According to r2SCAN shifted to the HSE06 gap, SrGeV2O8 in C2/c has a long-wavelength refractive index of 1.95, an electronic dielectric constant of 3.80, a RI at 589 nm of 2.00, an optical birefringence (λ → ∞) of 0.073, a 589 nm birefringence of 0.076 and an Abbe's number of 27.

According to r2SCAN+rVV10 shifted to the HSE06 gap, Br5 Ca1 K2 Na1 in Cmc2₁, no. 36 has a long-wavelength refractive index of 1.69, an electronic dielectric constant of 2.84, a RI at 589 nm of 1.71, an optical birefringence (λ → ∞) of 0.013, a 589 nm birefringence of 0.014 and an Abbe's number of 36.

At the r2SCAN+rVV10 shifted to the HSE06 gap level, Cr1 In1 S3 in Cmc2₁, no. 36 shows a long-wavelength refractive index of 2.78, an electronic dielectric constant of 7.74, a RI at 589 nm of 3.16, an optical birefringence (λ → ∞) of 0.273, a 589 nm birefringence of 0.417 and a threshold energy for direct absorption of 1 per micrometer of 2.30 eV.

At the r2SCAN+rVV10 shifted to the HSE06 gap level, KLiUTe3 in Cmcm shows a long-wavelength refractive index of 2.55, an electronic dielectric constant of 6.49, a RI at 589 nm of 3.26, an optical birefringence (λ → ∞) of 0.262, a 589 nm birefringence of 1.237 and a threshold energy for direct absorption of 1 per micrometer of 1.98 eV.

At the r2SCAN+rVV10 shifted to the HSE06 gap level, KAcTiS4 in P21/m shows a long-wavelength refractive index of 2.24, an electronic dielectric constant of 5.03, a RI at 589 nm of 2.37, an optical birefringence (λ → ∞) of 0.122, a 589 nm birefringence of 0.151 and an Abbe's number of 12.

At the r2SCAN shifted to the HSE06 gap level, Hf1 N8 Na4 U3 in R3̄m, no. 166 shows a long-wavelength refractive index of 2.45, an electronic dielectric constant of 5.98, a RI at 589 nm of 2.65, an optical birefringence (λ → ∞) of 0.509, a 589 nm birefringence of 0.703 and a threshold energy for direct absorption of 1 per micrometer of 2.54 eV.

According to r2SCAN shifted to the HSE06 gap, O8 P2 Sn1 Sr1 in P3̄, no. 147 has a long-wavelength refractive index of 1.67, an electronic dielectric constant of 2.80, a RI at 589 nm of 1.69, an optical birefringence (λ → ∞) of 0.040, a 589 nm birefringence of 0.043 and an Abbe's number of 67.

At the r2SCAN+rVV10 shifted to the HSE06 gap level, K2 Pa1 S4 Tl1 in P2/m, no. 10 shows a long-wavelength refractive index of 2.30, an electronic dielectric constant of 5.28, a RI at 589 nm of 2.46, an optical birefringence (λ → ∞) of 0.307, a 589 nm birefringence of 0.416 and a threshold energy for direct absorption of 1 per micrometer of 2.67 eV.

At the r2SCAN+rVV10 shifted to the HSE06 gap level, Br3 Ge1 In1 in Cmcm, no. 63 shows a long-wavelength refractive index of 2.57, an electronic dielectric constant of 6.62, a RI at 589 nm of 2.86, an optical birefringence (λ → ∞) of 0.134, a 589 nm birefringence of 0.262 and a threshold energy for direct absorption of 1 per micrometer of 2.62 eV.

At the r2SCAN shifted to the HSE06 gap level, Na2CrTi2S6 in C2/m shows a long-wavelength refractive index of 2.82, an electronic dielectric constant of 7.93, a RI at 589 nm of 2.66, an optical birefringence (λ → ∞) of 0.715, a 589 nm birefringence of 0.773 and a threshold energy for direct absorption of 1 per micrometer of 1.43 eV.

At the r2SCAN+rVV10 shifted to the HSE06 gap level, RbScIn2Br6 in R-3 shows a long-wavelength refractive index of 1.97, an electronic dielectric constant of 3.88, a RI at 589 nm of 2.05, an optical birefringence (λ → ∞) of 0.018, a 589 nm birefringence of 0.021 and an Abbe's number of 15.

According to r2SCAN+rVV10 shifted to the HSE06 gap, Fr4RbBr5 in Immm has a long-wavelength refractive index of 1.65, an electronic dielectric constant of 2.71, a RI at 589 nm of 1.67, an optical birefringence (λ → ∞) of 0.002, a 589 nm birefringence of 0.002 and an Abbe's number of 37.

According to r2SCAN+rVV10 shifted to the HSE06 gap, Tl2PaU2Se6 in C2/m has a long-wavelength refractive index of 3.08, an electronic dielectric constant of 9.46, a RI at 589 nm of 2.38, an optical birefringence (λ → ∞) of 0.729, a 589 nm birefringence of 0.607 and a threshold energy for direct absorption of 1 per micrometer of 1.16 eV.

According to r2SCAN shifted to the HSE06 gap, Ag6SeSCl2 in P1 has a long-wavelength refractive index of 2.50, an electronic dielectric constant of 6.27, a RI at 589 nm of 2.81, an optical birefringence (λ → ∞) of 0.144, a 589 nm birefringence of 0.216 and a threshold energy for direct absorption of 1 per micrometer of 2.17 eV.

According to r2SCAN shifted to the HSE06 gap, ZnGeN2 in P21/c has a long-wavelength refractive index of 2.21, an electronic dielectric constant of 4.90, a RI at 589 nm of 2.29, an optical birefringence (λ → ∞) of 0.026, a 589 nm birefringence of 0.023 and an Abbe's number of 20. Experiment gives ZnGeN2 (alloy, P63mc) a refractive index of 2.35 (film, at 632.8 nm, rutile prism coupling).

At the r2SCAN+U shifted to the HSE06 gap level, CdFeNpO6 in P42nm shows a long-wavelength refractive index of 2.40, an electronic dielectric constant of 5.78, a RI at 589 nm of 2.60, an optical birefringence (λ → ∞) of 0.064, a 589 nm birefringence of 0.050 and a threshold energy for direct absorption of 1 per micrometer of 2.46 eV.

At the r2SCAN shifted to the HSE06 gap level, KLiBeF4 in P63 shows a long-wavelength refractive index of 1.33, an electronic dielectric constant of 1.78, a RI at 589 nm of 1.34, an optical birefringence (λ → ∞) of 0.002, a 589 nm birefringence of 0.002 and an Abbe's number of 130.

According to r2SCAN shifted to the HSE06 gap, Am1 Cl1 H2 O2 in P2₁/m, no. 11 has a long-wavelength refractive index of 1.85, an electronic dielectric constant of 3.43, a RI at 589 nm of 1.89, an optical birefringence (λ → ∞) of 0.081, a 589 nm birefringence of 0.114 and an Abbe's number of 24.

At the r2SCAN shifted to the HSE06 gap level, cesium iodate in Pmn2₁, no. 31 shows a long-wavelength refractive index of 1.85, an electronic dielectric constant of 3.42, a RI at 589 nm of 1.89, an optical birefringence (λ → ∞) of 0.110, a 589 nm birefringence of 0.124 and an Abbe's number of 27.

According to r2SCAN shifted to the HSE06 gap, Na3 O1 S3 V1 in Pnma, no. 62 has a long-wavelength refractive index of 2.13, an electronic dielectric constant of 4.52, a RI at 589 nm of 2.31, an optical birefringence (λ → ∞) of 0.276, a 589 nm birefringence of 0.413 and an Abbe's number of 6.5.

At the r2SCAN shifted to the HSE06 gap level, Bi1 In3 Na4 O8 in R3̄m, no. 166 shows a long-wavelength refractive index of 2.00, an electronic dielectric constant of 3.98, a RI at 589 nm of 2.07, an optical birefringence (λ → ∞) of 0.112, a 589 nm birefringence of 0.126 and a threshold energy for direct absorption of 1 per micrometer of 3.59 eV.

At the r2SCAN+rVV10 shifted to the HSE06 gap level, Ag3 In1 Se4 Ti1 in P4̄3m, no. 215 shows a long-wavelength refractive index of 2.73, an electronic dielectric constant of 7.44, a RI at 589 nm of 3.17, a threshold energy for direct absorption of 1 per micrometer of 2.44 eV, a calculated absorption onset relative to the band gap of 0.29 eV and a threshold energy for direct absorption of 10 per micrometer of 2.72 eV.

According to r2SCAN shifted to the HSE06 gap, K3YV2O8 in P-3m1 has a long-wavelength refractive index of 1.82, an electronic dielectric constant of 3.31, a RI at 589 nm of 1.86, an optical birefringence (λ → ∞) of 0.072, a 589 nm birefringence of 0.077 and an Abbe's number of 29.

According to r2SCAN+rVV10 shifted to the HSE06 gap, K2 Li2 Sn1 Te4 in Fmm2, no. 42 has a long-wavelength refractive index of 2.49, an electronic dielectric constant of 6.18, a RI at 589 nm of 2.84, an optical birefringence (λ → ∞) of 0.214, a 589 nm birefringence of 0.313 and a threshold energy for direct absorption of 1 per micrometer of 2.35 eV.

At the r2SCAN+rVV10 shifted to the HSE06 gap level, LaSc3Te6 in P21/m shows a long-wavelength refractive index of 3.44, an electronic dielectric constant of 11.8, a RI at 589 nm of 4.20, an optical birefringence (λ → ∞) of 0.049, a 589 nm birefringence of 0.404 and a threshold energy for direct absorption of 1 per micrometer of 1.00 eV.

At the r2SCAN+rVV10 shifted to the HSE06 gap level, Ag1 Ba1 Na1 Se4 Sn1 in I4̄, no. 82 shows a long-wavelength refractive index of 2.45, an electronic dielectric constant of 5.98, a RI at 589 nm of 2.72, an optical birefringence (λ → ∞) of 0.137, a 589 nm birefringence of 0.169 and a threshold energy for direct absorption of 1 per micrometer of 2.30 eV.

According to r2SCAN+rVV10 shifted to the HSE06 gap, Br5 K1 Zn2 in P2₁/m, no. 11 has a long-wavelength refractive index of 1.81, an electronic dielectric constant of 3.28, a RI at 589 nm of 1.85, an optical birefringence (λ → ∞) of 0.056, a 589 nm birefringence of 0.061 and an Abbe's number of 31.

According to r2SCAN+U shifted to the HSE06 gap, O9 Sn2 Sr3 V1 in C2/m, no. 12 has a long-wavelength refractive index of 1.97, an electronic dielectric constant of 3.90, a RI at 589 nm of 2.02, an optical birefringence (λ → ∞) of 0.086, a 589 nm birefringence of 0.100 and an Abbe's number of 31.

According to r2SCAN+rVV10 shifted to the HSE06 gap, C19H11N3 in P-1 has a long-wavelength refractive index of 2.00, an electronic dielectric constant of 4.01, a RI at 589 nm of 2.34, an optical birefringence (λ → ∞) of 0.764, a 589 nm birefringence of 1.418 and a threshold energy for direct absorption of 1 per micrometer of 2.51 eV.

At the r2SCAN shifted to the HSE06 gap level, Ba2 Bi1 O6 Tc1 in I4/m, no. 87 shows a long-wavelength refractive index of 2.55, an electronic dielectric constant of 6.50, a RI at 589 nm of 2.77, an optical birefringence (λ → ∞) of 0.151, a 589 nm birefringence of 0.065 and a threshold energy for direct absorption of 1 per micrometer of 1.45 eV.

According to r2SCAN+U shifted to the HSE06 gap, F1 Li2 Mn1 O2 in P1̄, no. 2 has a long-wavelength refractive index of 1.85, an electronic dielectric constant of 3.44, a RI at 589 nm of 1.90, an optical birefringence (λ → ∞) of 0.289, a 589 nm birefringence of 0.323 and an Abbe's number of 25.

According to r2SCAN shifted to the HSE06 gap, As1 Au1 F7 in Imma, no. 74 has a long-wavelength refractive index of 1.57, an electronic dielectric constant of 2.46, a RI at 589 nm of 1.66, an optical birefringence (λ → ∞) of 0.240, a 589 nm birefringence of 0.421 and a threshold energy for direct absorption of 1 per micrometer of 2.73 eV.